Simulation summary

Within DFT-r2SCAN, a (010)-oriented Nb2Ta surface in Cmmm, orthorhombic (slab thickness = 20.8 Å) is found to have an electron work function of 4.69 eV. a (001)-oriented PdSrSi surface in P213, cubic (slab thickness = 13.0 Å) was studied in r²SCAN+rVV10, where its electron work function equals 3.30 eV. Within DFT-r2SCAN, the (10-10) surface of kotulskite (PdTe) in P63/mmc (3.6 Å film) is found to have an electron work function of 4.84 eV. The (110) surface of Ir4CuAl5 in P4/mmm (8.4 Å film) was studied in SOGGA, where its electron work function equals 5.01 eV. a (110)-oriented CsCl-type GaRh surface (slab thickness = 10.6 Å) was studied in DFT-PBEsol, where its electron work function equals 4.94 eV. The (110) surface of MoRu2 in C2/m (5.2 Å film) was studied in DFT-PBEsol, where its electron work function equals 4.37 eV. Within DFT-r2SCAN, a (100)-oriented Nb4Ti surface in C2/m, monoclinic (slab thickness = 6.7 Å) is found to have an electron work function of 3.59 eV. a (110)-oriented Pt5Ru surface in P4/mmm, tetragonal (slab thickness = 5.8 Å) was studied in DFT-HSE06, where its electron work function equals 5.55 eV. a (11-20)-oriented InAu2Y surface in P63/mmc, hexagonal (slab thickness = 9.4 Å) was studied in DFT-r2SCAN, where its electron work function equals 4.09 eV. Within DFT-r2SCAN, a (10-11)-oriented Cu2Pt2Co surface in R-3m, rhombohedral (slab thickness = 4.6 Å) is found to have an electron work function of 5.07 eV. Within DFT-PBEsol, a (100)-oriented Ga2PdLaSi surface in Imm2, orthorhombic (slab thickness = 12.5 Å) is found to have an electron work function of 3.99 eV. A film with its surfaces parallel to the (100) planes of MoWTa (around 13 Å in thickness) was studied in SCAN+rVV10, where its electron work function equals 4.29 eV. Within DFT-PBEsol, a (100)-oriented SnNi3Pt4 surface in I4/mmm, tetragonal (slab thickness = 3.9 Å) is found to have an electron work function of 5.11 eV. Within r²SCAN+SOC, a (101)-oriented Sn4AuIr surface in P4/mmm, tetragonal (slab thickness = 11.3 Å) is found to have an electron work function of 4.30 eV. The (110) surface of WRu5Al4 in P4/mmm (8.4 Å film) was studied in r²SCAN+SOC, where its electron work function equals 4.82 eV. Within BLYP, a (10-10)-oriented L11-ordered CuAu surface (slab thickness = 12.2 Å) is found to have an electron work function of 4.38 eV. Within DFT-PBEsol, a film with its surfaces parallel to the (100) planes of Co2YBGe (with a thickness of about 7 Å, orientation given in the ordered crystal's own axes) is found to have an electron work function of 3.86 eV. a (100)-oriented SnZnAu2Sr surface in I-4m2, tetragonal (slab thickness = 8.8 Å) was studied in DFT-HSE06, where its electron work function equals 3.81 eV. Within DFT-r2SCAN, a (010)-oriented Zr2Ni2Ge3 surface in Cmcm, orthorhombic (slab thickness = 8.5 Å) is found to have an electron work function of 4.27 eV. a (100)-oriented Ag2Pd5Zr surface in I4/mmm, tetragonal (slab thickness = 6.0 Å) was studied in DFT-HSE06, where its electron work function equals 4.46 eV. Within DFT-PBEsol, a (010)-oriented Ga5Cu2Ba surface in Immm, orthorhombic (slab thickness = 7.1 Å) is found to have an electron work function of 3.68 eV. a (100)-oriented GaNbZr surface in P4/nmm, tetragonal (slab thickness = 7.6 Å) was studied in optB88-vdW, where its electron work function equals 3.91 eV. Within DFT-r2SCAN, a (11-20)-oriented CuO2Br surface in R-3m, rhombohedral (slab thickness = 9.4 Å) (remark: doubtful) is found to have an electron work function of 5.98 eV. a (100)-oriented SnPbS2 surface in Pmmn, orthorhombic (slab thickness = 6.2 Å) was studied in WC (remark: doubtful), where its electron work function equals 4.05 eV. In experiments on Sn0.5Pb0.5S (alloy, orthorhombic layered (SnS type), Pnma), the work function is 4.2 eV (film, (100) face, UPS). a (11-20)-oriented Pd2ZrBaSb2 surface in P-3m1, trigonal (slab thickness = 6.8 Å) was studied in DFT-PBEsol, where its electron work function equals 3.58 eV. a (110)-oriented AlGa3Co4 surface in P4/mmm, tetragonal (slab thickness = 4.0 Å) was studied in HISS (remark: doubtful), where its electron work function equals 4.34 eV. Within optB86b-vdW, a (110)-oriented Al surface in I4/mmm, tetragonal (slab thickness = 4.0 Å) is found to have an electron work function of 4.54 eV. Measurements on Al (fcc, Fm-3m) find a work function of 4.28 eV ((110) face). The (110) surface of TiMoSi4 in C2/m (10.1 Å film) was studied in DFT-r2SCAN, where its electron work function equals 4.01 eV. Within DFT-r2SCAN, the (111) surface of L12 Mn3Sb in Pm-3m (4.3 Å film) is found to have an electron work function of 3.91 eV. Within DFT-HSE06, a (010)-oriented TiZrSiGe surface in Pm, monoclinic (slab thickness = 9.2 Å) is found to have an electron work function of 3.71 eV. The (001) surface of ReSeTe in F-43m (15.3 Å film) was studied in DFT-PBEsol, where its electron work function equals 4.66 eV. a (100)-oriented Ru2LaSi2N surface in I4/mmm, tetragonal (slab thickness = 4.1 Å) was studied in r²SCAN+SOC, where its electron work function equals 4.21 eV.